Q: What does PBEsol give for rhombohedral RhCu₂Al₂ (space group R3m)?
A: The calculated band gap E_g is 0.00 eV.

Task: estimate the PBEsol result for monoclinic SrSnS₂ (space group P2₁/c).
Answer: E_f -1.36 eV atom⁻¹

Q: What does optB88-vdW give for hexagonal PtB (space group P6₃/mmc)?
A: The density of states within about 0.2 eV of the Fermi energy is 0.391 states/eV per atom and the mean magnitude of the group velocity on the Fermi surface is 5.965 10⁵ m/s.

Q: What does HSE06 give for rhombohedral PbSb₂S₂Te₂ (space group R-3m)?
A: The calculated lowest direct band-gap energy E_dir is 0.461 eV.

Task: estimate the r2SCAN result for hexagonal IrNiGe (space group P6₃/mmc).
Answer: density of states within about 0.2 eV of the Fermi energy 0.519 states/eV per atom

Task: estimate the mBJ result for orthorhombic HfZr₂TiO₈ (space group C222) (-3% biaxial strain in the (001) plane, other dimensions held).
Answer: m_e* 1.05 m0

Q: What does r2SCAN give for orthorhombic SrCaSi (space group Pnma) (+2% biaxial strain in the (001) plane)?
A: The maximum first-shell bond length around strontium is 3.863 Å and the out-of-plane strain ε_⊥ for the (001) orientation is -1.610 %.

Task: estimate the WC result for HfTi4Se10 (space group P-3m1) (at 1.5 GPa).
Answer: density of states within about 0.4 eV of the Fermi energy 0.293 states/eV per atom

Task: estimate the PBEsol result for tetragonal Sr₂CuCoO₆ (space group P4/mmm) (-1% uniaxial strain along [100]).
Answer: total magnetic moment per atom 0.30 μB per atom

Task: estimate the LDA result for tetragonal NbTi₃Se₈ (space group P-4m2) (at 1 GPa).
Answer: cell volume per atom 20.0 A^3/atom

Q: What does PET-MAD-S 1.6 (machine-learned potential) give for monoclinic ordered Ba₀.₂₅Sr₀.₇₅Pb (space group Cm) (+1% biaxial strain in the (001) plane)?
A: The cell volume per atom is 38.8 A^3/atom.

Measurements on FeCr2S4 (Fd-3m) at ambient pressure find an ordered moment of 3.69 μB (for Fe, 4 K, neutron powder diffraction).
Task: estimate the LAK result for spinel FeCr₂S₄ (space group Fd-3m) (at 5 GPa).
Answer: density of states within about 0.4 eV of the Fermi energy 0.384 states/eV per atom, spin polarisation of the electronic states near the Fermi level 99.90 % and highest spin magnetic moment among all atomic sites 3.448 Bohr magnetons